DFT results

Task: estimate the DFT-PBEsol result for D022 TiAl3.
Answer: volume 15.6 Å³/atom

Task: estimate the DFT-r2SCAN result for FeSn2 [P4/mmm] (remark: doubtful: it includes the strain energy of another functional's geometry).
Answer: formation energy 0.21 eV/atom

Q: What does MACE-MPA-0 (machine-learned potential) give for Sr2TiNbO6 [P4/mmm] ((110)-plane biaxial strain: +2.4%)?
A: The volume is 13.4 Å³/atom.

Task: estimate the PBE0@PBE result for MgGeN2 [R3m] ((0001)-plane biaxial strain: -1.6%).
Answer: computed band gap 2.34 eV
In experiments on MgGeN2 (Pna21), the band gap is 4.28 eV (film, optical transmittance).

Q: What does DFT-PBE give for chalcopyrite CuGaSe2 [I-42d] (at 2 GPa)?
A: The volume is 22.8 Å³/atom.
In experiments on CuGaSe2 (I-42d) at ambient pressure, the volume is 21.76 Å³/atom (293 K, diffraction).

Task: estimate the DFT-PBE result for CuInSe2 [Amm2].
Answer: formation energy -0.39 eV/atom
As measured, CuInSe2 (I-42d) has a formation enthalpy of -200 kJ/mol.

Q: What does DFT-PBEsol give for ordered CuS0.625Se0.375 [P3m1]?
A: The formation energy is -0.17 eV/atom.

Task: estimate the DFT (LDA) result for Hf2ZrTi2N5 [R3m] ((0001)-plane biaxial strain: -1.5%).
Answer: strain normal to the (0001) plane 1.269 %

Task: estimate the DFT-PBE result for PrHg2 [P6/mmm] (sheared by +2.4% between the [1-100] and [0001] axes) (remark: not the ground state).
Answer: magnetic moment 0.90 μB/atom

Task: estimate the PET-MAD-S 1.6 (machine-learned potential) result for HfTi2N3 [I4/mmm].
Answer: shear modulus (Hill average) 146.8 GPa, Young's modulus (Hill average) 365.6 GPa, elastic constant C11 443.2 GPa, elastic constant C12 206.8 GPa, elastic constant C13 96.46 GPa and elastic constant C33 472.2 GPa

Task: estimate the DFT-PBE result for Fe4Co [R-3m] (remark: doubtful).
Answer: density of states within about 0.2 eV of the Fermi level 0.537 states/eV per atom

Task: estimate the HSE06@PBE result for ice VIII (H2O) [I41/amd] (+5.4% shear strain between [110] and [001]).
Answer: computed band gap 7.28 eV
Experiment gives unstrained H2O (ice, P63/mmc) an optical gap of 7.4 eV (ultraviolet absorption edge).